1. Cs2CdSe2 (Ibam): SevenNet-0+D3(BJ) (machine-learned potential) volume 38.3 Å³ per atom
2. tetragonal In3Ni4Ti (No. 139): PBEsol volume 14.3 Å³ per atom
3. Ruddlesden–Popper Cd2K3F7: WC volume 17.7 Å³ per atom
4. orthorhombic ZnTa3N (No. 63), P = 4 GPa: HSE06 volume 13.9 Å³ per atom
5. orthorhombic SnSc2Se (No. 63): PET-MAD-S 1.6 (machine-learned potential) volume 22.4 Å³ per atom
6. trigonal Rh3Mn2Ge (No. 164), P = 9 GPa: PBEsol volume 13.0 Å³ per atom
7. Ga3Al5N7P (P3m1): MS1 volume 11.7 Å³ per atom
8. Lu3C2 (P-3m1): PET-MAD-S 1.6 (machine-learned potential) volume 18.4 Å³ per atom
9. tetragonal AuAgPt6 (No. 123), under biaxial strain of -3% in the (001) plane: r²SCAN-L volume 15.8 Å³ per atom
10. hexagonal MnB2 (No. 191): PBEsol volume 7.5 Å³ per atom; vs experiment: volume 7.93 Å³/atom (diffraction)
11. orthorhombic PdCoLa4N4 (No. 65): SevenNet-0 (machine-learned potential) volume 17.9 Å³ per atom
12. trigonal Al2Ga2NP3 (No. 156), +3% [0001] uniaxial strain: HSE06 volume 18.0 Å³ per atom